DFT results

Q: What does HSE06 give for Pb2ZrTiO6 (lead zirconate titanate 50/50) (P4/mmm)?
A: The theoretical minimum direct band gap is 2.872 eV.

Q: What does PBE give for CaMgF4 (Cmmm) (uniaxial strain ε = +2.4% along [100])?
A: The theoretical minimum direct band gap is 6.610 eV.

Task: estimate the PBE+D3(BJ) result for ZrCl4 (zirconium chloride) (P2/c) ((001) biaxial strain, ε = -1.2%).
Answer: theoretical minimum direct band gap 3.583 eV

Q: What does PBE give for calcite (calcium carbonate) ([1-100]–[0001] shear strain: +1.5%)?
A: The theoretical minimum direct band gap is 5.128 eV.

Q: What does PBE give for GaAlN2 (P3m1) (uniaxial strain ε = -1.5% along [1-100])?
A: The theoretical minimum direct band gap is 2.557 eV.

Q: What does PBEsol give for InGaN2 (P-4m2) (+1% biaxial strain in the (001) plane, other dimensions held)?
A: The theoretical minimum direct band gap is 0.224 eV.
When In0.5Ga0.5N (alloy, wurtzite, P63mc) is measured, the band gap is 1.75 eV (film, 295 K, optical absorption).

Q: What does HSE06 give for ZrSi3O8 (C2/m)?
A: The theoretical minimum direct band gap is 4.864 eV.

Task: estimate the PBE result for Ga2AlPAs2 (P3m1) (uniaxial [0001] strain of +2.4%, laterally clamped).
Answer: theoretical minimum direct band gap 0.609 eV

Task: estimate the PBEsol result for ScGaO3 (Cm) (at the lattice parameters of ScAlO3).
Answer: theoretical minimum direct band gap 3.128 eV

Q: What does SCAN give for B1 lead monoselenide?
A: The theoretical minimum direct band gap is 0.558 eV.
When it is measured, the smallest direct gap is 0.29 eV (rocksalt, 300 K).

Q: What does GW (G0W0@PBE) give for NaLi3H4 (Pmmm) ((100) biaxial strain, ε = -1.5%)?
A: The theoretical minimum direct band gap is 5.537 eV.

Q: What does HSE06@PBE give for NaLiTa2O6 (R32)?
A: The theoretical minimum direct band gap is 4.833 eV.

Q: What does r2SCAN give for Ca2SrP2O8 (R-3m) (uniaxial strain ε = +2.4% along [0001])?
A: The theoretical minimum direct band gap is 6.055 eV.

Task: estimate the PBEsol result for an isolated sheet of AlIn4GaSe6.
Answer: theoretical minimum direct band gap 1.539 eV

Task: estimate the HSEsol result for NaHZr2O5 (Cm) (at the lattice parameters of NaHTi2O5).
Answer: theoretical minimum direct band gap 3.699 eV

Task: estimate the PBEsol+D3 result for SnGeSi2O8 (Cmm2) ((100) biaxial strain, ε = -1.6%).
Answer: theoretical minimum direct band gap 2.513 eV